1. KTl₂CuO₂ (Pnnm, #58): optB88-vdW calculated least direct gap 0.35 eV
2. NaSc₃S₄ (P6₃/mmc, #194): r²SCAN bulk modulus 74 GPa
3. Ni5SiB (P4/nbm), (211) surface, no spin: r²SCAN work function 4.90 eV
4. Zr₆Co₂N(102̄) surface (P2₁/c, #14), non-spin-polarized: r²SCAN work function 3.52 eV
5. SnS₂ (Fd3̄m, #227), substitutional Ga on the Sn site: the study of a defect (r²SCAN, along one configuration coordinate) defect's Huang-Rhys factor 24.5, room-temperature width of the acceptor's emission band 0.45 eV
6. Zn₃WO₆ (R3, #146): r²SCAN shear modulus 47 GPa, Young's modulus 128 GPa
7. K2Sn2O3 (I213): r²SCAN volume 20.9 Å³ per atom [measured: K2Sn2O3 (R-3m): volume = 21.28 Å³/atom (diffraction)]
8. K2ReF8 (Pnma): r²SCAN+rVV10 density 4.58 g/cm³, energy above competing phases -94 meV/atom, cohesive energy 4.31 eV/atom [measured: density = 4.35 g/cm³]
9. Mn₂FeGe(111) surface (F4̄3m, #216): r²SCAN surface energy 1.70 J/m²
10. BaPb₂O₂Te(100) surface (P2₁/m, #11): r²SCAN+rVV10 ionization potential 4.82 eV
11. Sc₃C (P3̄m1, #164): r²SCAN+rVV10 volume 19.5 Å³ per atom
12. Ba₂NdBiO₆ (C2/m, #12): r²SCAN (remark: 4f moments left out) net moment 0.00 μB per atom
13. CsCl-type LuAu(211) surface: r²SCAN work function 3.39 eV
14. GeO₂ (P3̄1m, #162): r²SCAN shear modulus 152 GPa, Young's modulus 381 GPa [measured: GeO2 (amorphous, vitreous): Young's modulus = 43.3 GPa (298 K); GeO2 (rutile structure, P42/mnm): shear modulus = 150.8 GPa (298 K, isotropic average)]
15. chalcopyrite MgSiAs₂ (I4̄2d, #122): r²SCAN+rVV10 density 3.63 g/cm³, energy above competing phases -22 meV/atom, cohesive energy 3.60 eV/atom
16. LiGaSe₂(110) surface (Pna2₁, #33): r²SCAN surface energy 0.46 J/m²